cubic Laves phase EuPt2 by DFT (r2SCAN) -> total magnetic moment per atom 2.34 μ_B/atom [observed: net moment 2.33 μB/atom (by magnetisation measurements, on a single crystal)]